Calculated properties

Crystal, Space group, measured, Theory, Maximum local moment m_max [μ_B], μ_0M_s [T], Magnitude of the spin polarisation P at the Fermi energy [%], FM stabilisation energy against the most favourable competing order [meV per magnetic atom]
L12 VPt₃, -, "saturation moment per atom = 0.025 μB (4.2 K, high-field magnetization to 150 kOe); VPt3 (phase not stated): ordered moment = 1 μB (for V, 1.7 K, atomically ordered)", r²SCAN, 1.69, 0.27, 62, 41
Sc₂Co, I4/mcm, -, r²SCAN, 0.87, 0.00, 0.0, -17